Simulation summary

With r²SCAN, we obtain for a neutral Ta_In center in In1 Ta3 (Pm-3n) (Ta-rich environment, 32 atoms per supercell) a formation energy E_f of -0.9 eV.
With optB86b-vdW, we obtain for a neutral V_Sc center in Mg1 Ni4 Sc1 (F-43m) (24-site supercell) an average DOS within approximately ±0.4 eV of the Fermi level of 0.934 states/eV per atom.
Calculations on a (010) slab of Cd1 Mg1 Te3 Zn1 (Imm2) (thickness t = 6.7 Å) with r²SCAN+rVV10 yield an E_surf of 0.4 J/m².
With rev-vdW-DF2, we obtain for Hf substituting for Ti (site 1 of 5) in TiAl (P3m1) (1 in 20) (remark: doubtful: it includes the strain energy of another functional's geometry) a substitution energy of 0.1 eV.
Calculations on a neutral V_Sc center (site 1 of 2) in Al2 N6 Sc3 Y1 (C2/m) (36-atom cell, chemical potentials of the pure elements) with LDA (remark: doubtful: it includes the strain energy of another functional's geometry) yield a formation energy E_f of 10.2 eV.
With r²SCAN, we obtain for an As_Ge center (5-fold site) in Ge3 Ni2 Zr1 (I4/mmm) (1/12 substitution) an a-axis lattice constant of 3.922 angstrom, a unit-cell edge length c of 23.83 angstrom, an average distance from the impurity site to the 5 nearest atoms of 2.315 angstrom and a volume change per atom of -0.122 %.
Calculations on a (001) slab of Au2 I4 Rb1 Tl1 (I222) (thickness t = 4.3 Å) with HISS+SOC yield a computed E_g of 3.9 eV.
Calculations on a neutral C interstitial in Mg2YSnN (P4/mmm) (30-atom cell, from the pure elements) with HSE06 (remark: doubtful: it includes the strain energy of another functional's geometry) yield a formation energy E_f of 2.7 eV.
With HSE06, we obtain for Nb1 W3 (P42/mmc) an average DOS within approximately ±0.4 eV of the Fermi level of 0.527 states/eV per atom.
With r²SCAN, we obtain for C8 Nb1 Si2 Ti4 W1 (Pm) an average distance between W and its 4 nearest neighbours of 2.000 angstrom and an average distance between Nb and its 4 nearest neighbours of 2.088 angstrom.
With HSE06, we obtain for a Cu_Ga center in gallium arsenide (1/16 substitution) (remark: doubtful) a net spin magnetisation per cell of 0.250 Bohr magnetons and a max. atomic spin moment m_s of 0.030 Bohr magnetons.
Calculations on a neutral V_Pt center in Mo1 Pt1 Rh1 (I4mm) (27-atom cell, chemical potentials of the pure elements) with MACE-MPA-0 (machine-learned potential) yield a formation energy E_f of 2.5 eV.
Calculations on Cu4 Nb1 Ni8 Ta3 (Fmm2) with PET-OMat-S (machine-learned potential) yield an isotropic shear modulus μ (Hill approximation) of 71.32 GPa, a Young's modulus (Voigt–Reuss–Hill average) of 191.3 GPa, a highest phonon frequency at q = 0 for the cell used in the calculation of 263.2 1/cm, an enthalpy of mixing ΔH_mix from the Pmmn end members NbNi2Cu and TaNi2Cu of 0.121 meV/atom, a Poisson's ratio (Voigt–Reuss–Hill average) of 0.341 and a speed of sound (longitudinal, polycrystalline) of 5.147 km/s.
Calculations on ordered Hf0.25Ti0.75Si (Pmc21) with r²SCAN+rVV10 yield a ΔE_f of -0.8 eV per atom.
Calculations on a Na_Ba center in Ba1 F1 Sb1 Se2 (P21/c) (1/8 substitution) with rVV10 yield a substitution energy of 4.0 eV.
With HSE06, we obtain for Ca1 Li1 Sb1 (Pnma) a computed largest eigenvalue gap in the neighborhood of the Fermi level of 1.192 eV and a computed highest occupied to lowest unoccupied eigenvalue gap of 1.192 eV.
Experiment gives Ru1 Si1 Ti1 (Ima2) a volume of 14.16 Å³/atom (diffraction). Calculations on Ru1 Si1 Ti1 (Pnma) with r²SCAN yield a volume of 14 Å³/atom.
Calculations on Mo1 V3 W3 (P-1) with BEEF-vdW yield an average DOS within approximately ±0.4 eV of the Fermi level of 0.773 states/eV per atom.
Calculations on a Cl_S center (site 2 of 10) in Cu1 In1 S5 Zn3 (P1) (10% Cl-doped) with r²SCAN yield an a-axis lattice constant of 6.361 angstrom, a b of 6.763 angstrom, a unit-cell edge length c of 10.20 angstrom, an average distance from the impurity site to the 4 nearest atoms of 2.637 angstrom and a volume change per atom of 2.573 %.
With HISS, we obtain for a (100) slab of K2 Na1 Nb1 Se4 (I-42m) (thickness t = 15.9 Å) (remark: doubtful: the cells may differ in a second way, such as a distortion that only some of them made, so their differences needn't come from the stated change) a computed E_g of 2.8 eV.
Calculations on a neutral Sn_Co center in Co1 La5 Sn1 (P4/mmm) (28-site supercell) with BEEF-vdW yield an average DOS within approximately ±0.4 eV of the Fermi level of 1.161 states/eV per atom.
Calculations on Al3 In1 P2 Sb2 (Cm) with PBEsol yield a volume of 26 Å³/atom.
Calculations on B4 In1 P3 Sb2 (Cm) with HSE06 (remark: doubtful) yield a computed E_g of 0.4 eV.
With PBEsol, we obtain for a Zn_Ga center in Co1 Fe1 Ga1 Rh1 (F-43m) (1/8 substitution) (remark: doubtful: the average over energy may be far from the value at the Fermi level itself, and can even change the other way) an average DOS within approximately ±0.4 eV of the Fermi level of 0.682 states/eV per atom and a spin polarization P close to the Fermi level of -45.73 %.